Computed values

Zn₂SnHfO₆ (R3) by DFT (PBEsol) => cell volume per atom 11.4 Å³/atom
KFe2BiAs (I4mm) by WC => enthalpy of formation -0.03 eV per atom
Ru₂AsO (Pmm2) by DFT-LDA => ρ 9.733 g/cm3, mean nearest-neighbour distance 2.283 Å, unit-cell edge length a 2.815 Å, lattice parameter b 3.105 Å, c-axis lattice parameter 5.720 Å, average distance from the O site to its 6 nearest neighbors 2.259 Å
ordered Sb₂Se₀.₅Te₂.₅ (Cm), at 3 GPa by rev-vdW-DF2 => cell volume per atom 29.1 Å³/atom
Zr₂SnPtSe₈, two-dimensional crystal by HSE06 hybrid DFT => calculated Eg 0.95 eV
lonsdaleite (C) (P63/mmc) by DFT (PBEsol) => ρ 3.543 g/cm3, mean nearest-neighbour distance 1.535 Å, unit-cell edge length a 2.500 Å, c-axis lattice parameter 4.162 Å, average distance from the C site to its 4 nearest neighbors 1.541 Å; vs experiment: a = 2.518, c = 4.178 Å (polycrystal, XRD); C (phase not stated): density = 3.52 g/cm³ (single crystal, 298 K, listed as crystal)
ordered Zr₀.₇₅Hf₀.₂₅O₂ (P4̄m2), -1% biaxial strain in the (001) plane by DFT (PBEsol) => unit-cell edge length a 3.542 Å, c-axis lattice parameter 10.38 Å, ρ 7.399 g/cm3, mean nearest-neighbour distance 2.062 Å, minimum distance from Zr to its nearest neighbors 2.065 Å, maximum distance from Zr to its first-shell neighbors 2.066 Å
GdNiBi (F-43m) by r2SCAN meta-GGA => calculated Eg 0.18 eV
CaPtBi (P6̄m2), at 2 GPa by MACE-MPA-0 (machine-learned potential) => cell volume per atom 24.2 Å³/atom
ordered Si₀.₁₂₅Ge₀.₈₇₅ (Amm2) by DFT-LDA => cell volume per atom 21.5 Å³/atom
ZrNiGe₂Si₂ (F222) by PET-OMat-S (machine-learned potential) => cell volume per atom 15.8 Å³/atom
Th3Tl5 (Cmcm), +1% biaxial strain in the (001) plane by r2SCAN meta-GGA => maximum distance from Th to its first-shell neighbors 3.661 Å, strain component in the direction normal to (001) -0.853 %
Li2Ag4O3 (P-3m1), at 4 GPa by DFT (PBEsol) => unit-cell edge length a 3.026 Å, c-axis lattice parameter 13.50 Å, ρ 7.656 g/cm3, mean nearest-neighbour distance 2.139 Å, minimum distance from Li to its nearest neighbors 1.882 Å, maximum distance from Li to its first-shell neighbors 1.882 Å
Na2PtO3 (Fddd) by DFT (PBE) => directionally averaged hole effective mass (harmonic mean) 1.939 m0
Cs3ZnBr5 (I4/mcm) by DFT (PBEsol) => me* 0.37 m0
GaCI (P3̄m1) by rev-vdW-DF2 => unit-cell edge length a 3.532 Å, c-axis lattice parameter 11.05 Å, ρ 5.804 g/cm3, mean nearest-neighbour distance 2.187 Å